Within r2SCAN, alpha-bismuth telluride is found to have a lattice parameter a of 4.415 Å and a lattice parameter c of 32.854 Å. Experiment gives Bi2Te3 (R-3m) a = 4.394, c = 30.547 Å (powder XRD). Pd3Si (space group Pnma) was studied in optB86b-vdW, where its lattice parameter a equals 5.778 Å, its b-axis lattice constant equals 7.586 Å and its lattice parameter c equals 5.305 Å. Experiment gives Pd3Si (Pnma) a = 5.735, b = 7.555, c = 5.26 Å (diffraction, on the paper's own axes). Within vdW-DF3-opt2, orthorhombic Cs2Hg3S4 (space group Ibam) is found to have a lattice parameter a of 6.269 Å, a b-axis lattice constant of 11.723 Å and a lattice parameter c of 14.292 Å. In the lab, it shows a = 6.278, b = 11.601, c = 14.431 Å (293 K, diffraction, on the paper's own axes). Within PBE0, trigonal RbAg2SbS4 (space group P3221) is found to have a lattice parameter a of 6.703 Å and a lattice parameter c of 16.847 Å. In experiments on RbAg2SbS4 (P3221), a = 6.63, c = 16.7 Å (crystal structure determination). B2 YCu was studied in PBE0, where its lattice parameter a equals 3.489 Å. When it is measured, a = 3.476 Å (CsCl type, 298 K). monoclinic KZn4(BO3)3 (space group P2/c) was studied in r2SCAN, where its lattice parameter a equals 6.891 Å, its b-axis lattice constant equals 4.990 Å, its lattice parameter c equals 12.508 Å and its lattice angle β equals 92.81 degrees. Within PBE, In (space group I4/mmm) is found to have a lattice parameter a of 3.334 Å and a lattice parameter c of 4.950 Å. Experimentally, In (I4/mmm) has a = 3.25, c = 4.95 Å (tetragonal, 298 K). double perovskite Cs2NaFeCl6 (space group Fm-3m) was studied in AM05, where its lattice parameter a equals 10.431 Å. In the lab, Cs2NaFeCl6 (Fm-3m) shows a = 10.278 Å (30 K, neutron powder diffraction). RuGa2 (space group Fddd) was studied in LDA, where its lattice parameter a equals 4.674 Å, its b-axis lattice constant equals 8.074 Å and its lattice parameter c equals 8.590 Å. Experimentally, it has a = 8.19, c = 8.712 Å (orthorhombic TiSi2 type, ceramic, powder XRD, on the paper's own axes). Within r²SCAN+D4, ErPt3 (space group Pm-3m) is found to have a lattice parameter a of 4.055 Å. When it is measured, a = 4.05 Å (ordered Cu3Au type). Within HSEsol, CuF (space group F-43m) is found to have a lattice parameter a of 4.778 Å. Within PBE0, hexagonal WC (space group P-6m2) is found to have a lattice parameter a of 2.899 Å and a lattice parameter c of 2.828 Å. Measurements on it find a = 2.906, c = 2.839 Å (δ-WC, hexagonal, 298 K). brunogeierite (iron orthogermanate) was studied in r²SCAN+rVV10, where its lattice parameter a equals 8.358 Å. Measurements on it find a = 8.411 Å (spinel, normal spinel). Within PBE, hexagonal iron germanide (space group P6/mmm) is found to have a lattice parameter a of 4.960 Å and a lattice parameter c of 4.057 Å. Experiment gives it a = 4.995, c = 4.053 Å (hexagonal B35 (CoSn-type) kagome, undistorted 1x1x1, single crystal, 300 K, single-crystal X-ray diffraction). Within r²SCANh, BaGa2Si2O8 (space group C2/c) is found to have a lattice parameter a of 13.473 Å, a b-axis lattice constant of 13.223 Å, a lattice parameter c of 8.736 Å and a lattice angle β of 100.85 degrees. Within r²SCAN+rVV10, Ag2In2GeSe6 (space group Cc) is found to have a lattice parameter a of 12.758 Å, a b-axis lattice constant of 7.512 Å, a lattice parameter c of 12.707 Å and a lattice angle β of 109.69 degrees. When it is measured, a = 12.692, b = 7.492, c = 12.644 Å (on the paper's own axes). Within vdW-DF2, orthorhombic lanthanum ferrite (space group Pnma) is found to have a lattice parameter a of 5.770 Å, a b-axis lattice constant of 8.033 Å and a lattice parameter c of 5.663 Å. Experiment gives it a = 5.56, b = 7.851, c = 5.555 Å (295 K, powder XRD, on the paper's own axes). Within rev-vdW-DF2, Magnéli phase tetravanadium heptoxide is found to have a lattice parameter a of 5.513 Å, a b-axis lattice constant of 6.766 Å, a lattice parameter c of 7.009 Å, a lattice angle α of 64.41 degrees, a lattice angle β of 70.68 degrees and a unit cell angle ∠(a, b) of 75.20 degrees. As measured, V4O7 (P-1) has a = 5.504 Å (four-circle X-ray diffraction, on the paper's own axes). beta-yttrium fluoride was studied in r²SCAN+rVV10, where its lattice parameter a equals 6.374 Å, its b-axis lattice constant equals 6.837 Å and its lattice parameter c equals 4.341 Å. Experiment gives YF3 (Pnma) a = 6.367, b = 6.858, c = 4.393 Å (orthorhombic beta-YF3 type, 293 K, Pnma setting, X-ray diffraction, on the paper's own axes). Within PBE0, cesium-I is found to have a lattice parameter a of 6.250 Å. When Cs (Im-3m) is measured, a = 6.05 Å (bcc, equilibrium value at absolute zero). rock-salt europium monoxide was studied in PBEsol, where its lattice parameter a equals 4.961 Å. In the lab, it shows a = 5.14 Å (NaCl type, 298 K). Within revPBE, spinel cadmium ferrite is found to have a lattice parameter a of 8.852 Å. In experiments on it, a = 8.69 Å (cF56). Within optB86b-vdW, wurtzite MgTe (space group P63mc) is found to have a lattice parameter a of 4.587 Å and a lattice parameter c of 7.446 Å. Experimentally, it has a = 4.53, c = 7.38 Å (wurtzite). Within PBE0, orthorhombic cesium tetrachloromercurate (space group Pnma) is found to have a lattice parameter a of 9.947 Å, a b-axis lattice constant of 7.738 Å and a lattice parameter c of 14.039 Å. In the lab, Cs2HgCl4 (Pnma) shows a = 9.814, b = 7.602, c = 13.42 Å (295 K, diffraction, on the paper's own axes).